Calculated properties

Q: What does DFT-r2SCAN give for La₃Ru₈B₆ in Fmmm?
A: The E_form is -0.48 eV atom⁻¹.

Task: estimate the DFT-r2SCAN result for ReMn in Pm-3m.
Answer: shear modulus 87 GPa and E 231 GPa

Q: What does DFT-r2SCAN give for FeCoAl in P3̄m1?
A: The largest atomic magnetic moment is 2.86 Bohr magnetons and the magnetization is 0.99 T.

Q: What does DFT-r2SCAN give for Sr₂MnSbO₆ in I4/mmm?
A: The theoretical density is 5.97 g/cm3, the energy relative to the most stable decomposition products is 12 meV/atom and the cohesive energy is 5.11 eV atom⁻¹.

Task: estimate the r²SCAN+rVV10 result for In₂Po₂Te in Cc.
Answer: volume 37.6 Å3/atom

Task: estimate the DFT-HSE06 result for Na₂HgF₄ in Cmmm.
Answer: calculated energy band gap 4.23 eV

Task: estimate the r²SCAN+rVV10 result for Cs₂HgGePo₄ in I4̄2m.
Answer: shear modulus 7 GPa and E 18 GPa

Q: What does r²SCAN+rVV10 give for EuOCl in R3̄m?
A: The volume is 20.1 Å3/atom.
When EuOCl (P4/nmm) is measured, the volume is 17.54 Å³/atom (diffraction).

Q: What does DFT-PBE give for LaCu₃Si₂ in P6/mmm?
A: The calculated energy band gap is 0.00 eV.

Task: estimate the DFT-HSE06 result for CsLuTe2 in I4/mcm.
Answer: calculated energy band gap 2.64 eV

Task: estimate the DFT-r2SCAN result for LaPtSn in I4₁md.
Answer: theoretical density 9.60 g/cm3, energy relative to the most stable decomposition products 74 meV/atom, cohesive energy 5.38 eV atom⁻¹ and N(E_F) 0.64 per eV per atom

Task: estimate the DFT-PBE result for Mo₃N₂ in I4/mmm.
Answer: shear modulus 138 GPa and E 362 GPa